According to vdW-DF-C09, NaScS2 (P-3m1) has a volume of 20 Å³ per atom.

At the DFT (PBEsol) level, ordered CdS0.25Te0.375Se0.375 (P1) shows a volume of 29 Å³ per atom.

According to PET-OMat-S (machine-learned potential), Hf3SnO8 (I-42m) (biaxially strained by +3.6% in the (001) plane) has a volume of 12 Å³ per atom.

According to DFT (LDA), Ga5NPAs3 (Cm) has a volume of 19 Å³ per atom.

At the hybrid DFT (HSE06) level, ordered Ga2SnTe0.5S0.5 (I-4) shows a volume of 28 Å³ per atom.

At the DFT (LDA) level, ZrTiCSe (R3m) shows a volume of 14 Å³ per atom.

At the r²SCAN-L level, ε-Ti2N (P42/mnm) (-3% biaxial strain in the (110) plane) shows a volume of 12 Å³ per atom. Experimentally, unstrained Ti2N (P42/mnm) has a volume of 12.37 Å³/atom (diffraction).

According to PET-OMAD-S (machine-learned potential), LiCa2NTe (P4/mmm) has a volume of 20 Å³ per atom.

According to hybrid DFT (HSE06), Mo2Co (I4/mcm) has a volume of 14 Å³ per atom.

According to HISS, AuZn4 (I4/mmm) (remark: doubtful: this method may have relaxed the cell to another structure than the given one) has a volume of 15 Å³ per atom.

At the DFT (PBEsol) level, MgCuInTeS2 (Cm) shows a volume of 24 Å³ per atom.

According to DFT (LDA), PtIr2Cu3 (P-6m2) has a volume of 13 Å³ per atom.

At the DFT (PBEsol) level, TaNiGa (F-43m) shows a volume of 15 Å³ per atom.

According to hybrid DFT (HSE06), BaLa2InN (P4/mmm) has a volume of 29 Å³ per atom.

According to DFT (PBEsol), ordered In0.5Al0.5N (P3m1) has a volume of 13 Å³ per atom.

At the DFT (PBEsol) level, CoAuBi3 (P21/m) (biaxially strained by +1% in the (001) plane) shows a volume of 24 Å³ per atom.

According to DFT (r2SCAN), ScPdCuSn (F-43m) has a volume of 17 Å³ per atom.

According to hybrid DFT (HSE06), HfZr2Co3Zn3In3 (Imm2) (+1% biaxial strain in the (001) plane) has a volume of 16 Å³ per atom.

According to PET-OMat-S (machine-learned potential), CsRb2MgCl5 (Immm) has a volume of 33 Å³ per atom.

According to DFT (PBEsol), TlNa2CuO2 (I4mm) has a volume of 16 Å³ per atom.

According to DFT (LDA), BaCd2O3 (Immm) has a volume of 15 Å³ per atom.

According to SCAN+rVV10, Ca2Rh2Ag (C2/m) has a volume of 21 Å³ per atom.

According to HSE06+D3(BJ), MgTaVO2F8 (Cm) has a volume of 15 Å³ per atom.

According to MS0, BaMg2O3 (Immm) has a volume of 13 Å³ per atom.

According to MACE-MPA-0 (machine-learned potential), YAl2CNO (R-3m) has a volume of 12 Å³ per atom.

At the hybrid DFT (HSE06) level, SrSbN (P21/m) shows a volume of 24 Å³ per atom.

According to MACE-MPA-0 (machine-learned potential), ordered InTa0.5Nb0.5O4 (P2) has a volume of 13 Å³ per atom.

At the DFT (r2SCAN) level, ordered W0.5Mo0.5C (P-6) shows a volume of 11 Å³ per atom.

According to PET-OMat-S (machine-learned potential), Ta6NiPt3 (Amm2) (biaxially strained by +1.5% in the (100) plane) has a volume of 17 Å³ per atom.

At the PET-OMat-S (machine-learned potential) level, MnInSn (Pmmm) shows a volume of 22 Å³ per atom.

At the PET-OMat-S (machine-learned potential) level, Ba2OS (R-3m) shows a volume of 27 Å³ per atom.

At the BEEF-vdW level, ZrMoSe3Te (P3m1) (under 1 GPa) shows a volume of 24 Å³ per atom.